Simulation summary

In₆Al₂O (Fm-3m, no. 225)
functional: vdW-DF-cx
DOS near EF (about ±0.2 eV): 0.467 states/eV per atom

YRuIrSi₂ (I-4m2, no. 119)
functional: HSE06 hybrid DFT
DOS near EF (about ±0.2 eV): 0.260 states/eV per atom

WMoSn (I4/mmm, no. 139), at 4.5 gigapascals
functional: DFT (PBEsol)
DOS near EF (about ±0.2 eV): 0.316 states/eV per atom

Fe8B3C (P422)
functional: DFT-LDA
DOS near EF (about ±0.4 eV): 0.882 states/eV per atom
spin polarization near EF: -16.92 %
maximum atom-resolved spin moment: 1.795 μB

Ti2MoNbRu4 (P4/mmm)
functional: DFT (PBEsol)
single-crystal elastic constant C33: 285.7 GPa
single-crystal elastic constant C44: 87.86 GPa
Poisson's ratio νH in the Hill approximation: 0.364
isotropic aggregate VP: 5.998 km/s
transverse acoustic velocity vT in polycrystalline form: 2.776 km/s
Debye temperature derived from elastic moduli: 380.8 K

WMo₅ (Cmmm, no. 65)
functional: SevenNet-l3i5 (machine-learned potential)
cell volume per atom: 16 Å³ per atom

TiPdPt (P63/mmc)
functional: optB88-vdW
DOS near EF (about ±0.2 eV): 0.771 states/eV per atom

ceria (CeO2) (Fm-3m), +1.5% uniaxial strain along [001]
functional: revTPSS
calculated E_gap: 2.0 eV
experiment: unstrained CeO2 (Fm-3m): band gap 3.2 eV (approximate value)

AgAlSe₂ (P4₂/m, no. 84)
functional: DFT-LDA
formation energy: -0.5 eV per atom

SrTe (R3m, no. 160)
functional: PBE0
calculated E_gap: 3.2 eV
experiment: SrTe (Fm-3m): smallest direct gap 3.6 eV (optical spectroscopy)

TaNb₂Co₂Mo (Cmmm, no. 65)
functional: MACE-MPA-0 (machine-learned potential)
Hill shear modulus: 54.97 GPa
Young's modulus (Voigt–Reuss–Hill average): 151.3 GPa
Poisson's ratio νH in the Hill approximation: 0.376
isotropic aggregate VP: 5.120 km/s
transverse acoustic velocity vT in polycrystalline form: 2.283 km/s
Debye temperature derived from elastic moduli: 309.3 K

ordered Hf₀.₂₅Zr₀.₇₅Pt₂ (Immm, no. 71)
functional: DFT (PBEsol)
wavenumber of the lowest-lying optical phonon at the Brillouin zone centre (negative if imaginary): -43.55 cm-1

BaScSi (P4/nmm, no. 129)
functional: r2SCAN meta-GGA
calculated E_gap: 0.0 eV

Mg₃ZnHg₂O₆ (Pm, no. 6)
functional: r²SCAN+D3(BJ)-ATM
remark: doubtful
effective mass of electrons: 0.38 mₑ

Zn₂SeCl₂ (P-3m1, no. 164)
functional: DFT-LDA
direction-averaged hole mass mh (harmonic mean): 0.401 mₑ
Hill shear modulus: 19.64 GPa
Young's modulus (Voigt–Reuss–Hill average): 50.49 GPa
single-crystal elastic constant C11: 110.8 GPa
single-crystal elastic constant C12: 39.12 GPa

CuSn₂Sb (R-3m, no. 166), cell parameters taken from AuSn₂Sb
functional: r2SCAN meta-GGA
ρ × λ parallel to the c axis: 8.544 10⁻¹⁶ Ω m²

Na₅InO₄ (P2/m, no. 10)
functional: SevenNet-l3i5 (machine-learned potential)
wavenumber of the lowest-lying optical phonon at the Brillouin zone centre (negative if imaginary): 19.99 cm-1

SiP (I4mm, no. 107)
functional: mBEEF
calculated E_gap: 0.0 eV
experiment: SiP (Cmc21): band gap 1.71 eV

CaIn2O4 (P21/m)
functional: HSE06 hybrid DFT
cell volume per atom: 14 Å³ per atom

LaAg (Cmcm)
functional: AM05
DOS near EF (about ±0.2 eV): 1.054 states/eV per atom
Fermi velocity averaged over the Fermi surface: 2.594 10⁵ m/s

Y₂O₂Se (P-3m1, no. 164), ε_biax = +1.2% in the (0001) plane
functional: r2SCAN meta-GGA
out-of-plane strain normal to (0001): -0.846 %

Ca₂AuP (R3m, no. 160)
functional: r2SCAN meta-GGA
remark: without LO-TO splitting
highest optical phonon frequency at Γ: 267 cm-1

BaRu₂BP (I4mm, no. 107)
functional: OFR2
cell volume per atom: 18 Å³ per atom

Cs2SnBrI3 (Immm)
functional: DFT-LDA
K0: 17 GPa